Computed values

Q: What does r2SCAN0 give for Li3N (Pm-3m) (+1.5% uniaxial strain along [001])?
A: The computed energy gap is 2.6 eV.
Experiment gives unstrained Li3N (P6/mmm) a band gap of 2.2 eV (300 K).

Task: estimate the r²SCAN result for orthorhombic BeSiN2 (Pna21) (+1.6% biaxial strain in the (001) plane).
Answer: energy difference ΔE with respect to the unstrained lattice 7.796 meV atom⁻¹ and avg. in-plane stress (+ = tension) 9.067 GPa

Q: What does r²SCAN give for Sc3Se2S2 (#12) (+2% (001) biaxial strain)?
A: The maximum distance from S to its first-shell neighbors is 2.661 Å and the strain perpendicular to the (001) plane is -0.941 %.

Task: estimate the GGA-PBEsol result for Cd5S2Se2Te (#160).
Answer: heat of formation -0.5 eV/atom

Q: What does r²SCAN give for TaV3CN3 (#99) (lattice fixed to that of TaNb3CN3) (remark: doubtful)?
A: The net magnetization is 0.3 μB/atom.

Q: What does GGA-PBEsol give for BaMg2SeS2 (Immm) (+1.5% uniaxial strain along [001]) (remark: without LO-TO splitting)?
A: The highest Γ-point phonon frequency is 289 cm^-1.

Q: What does GGA-PBEsol give for Pb2HgZnS4 (#156) (remark: doubtful)?
A: The average high-frequency dielectric constant is 8.495 and the long-wavelength refractive index n_∞ averaged over polarisation directions is 2.915.

Q: What does r2SCAN0 give for polar orthorhombic hafnium oxide (#29) (-1% (001) biaxial strain)?
A: The computed lowest direct bandgap is 7.349 eV.
As measured, unstrained HfO2 (monoclinic, P21/c) has a smallest direct gap of 5.61 eV (powder, 300 K, diffuse reflectance).

Q: What does PET-OMat-S (machine-learned potential) give for BaLaS2F (#129) (-0.5% (100) biaxial strain)?
A: The average volume per atom is 26 Å³ per atom.

Q: What does PET-MAD-S 1.6 (machine-learned potential) give for La3YLu2Se3S3 (Cm)?
A: The B_0 is 81 GPa.

Task: estimate the r2SCAN+D3(BJ)-ATM result for YGaAl2N4 (#25) ([010] axis strained uniaxially by +2.4%).
Answer: static dielectric constant κ 11

Q: What does HSE give for Cs2TlTaSe4 (#121)?
A: The computed lowest direct bandgap is 3.310 eV.

Q: What does HSE give for Y3Cd2Ag (P4/mmm) (remark: without LO-TO splitting)?
A: The highest Γ-point phonon frequency is 149 cm^-1.

Q: What does PET-MAD-S 1.6 (machine-learned potential) give for RbLi2P (#166)?
A: The average volume per atom is 24 Å³ per atom.

Q: What does SevenNet-l3i5 (machine-learned potential) give for BaNaN (I4mm)?
A: The average volume per atom is 22 Å³ per atom.

Q: What does GGA-PBEsol give for TiZr3Pd2 (P4mm)?
A: The average volume per atom is 18 Å³ per atom.